Simulation summary

[HSE] PtSi2 in Fm-3m, No. 225: volume = 16 Å³ per atom
[PET-OMat-S (machine-learned potential)] GaAl2N3 in Imm2: volume = 11 Å³ per atom
[AM05] CaO2 in Cmcm, No. 63, biaxially strained by +3% in the (001) plane: volume = 15 Å³ per atom
[HISS] HfGeO4 in P-421m, No. 113: volume = 11 Å³ per atom [experimental value: HfGeO4 (I41/a): volume = 10.34 Å³/atom (diffraction)]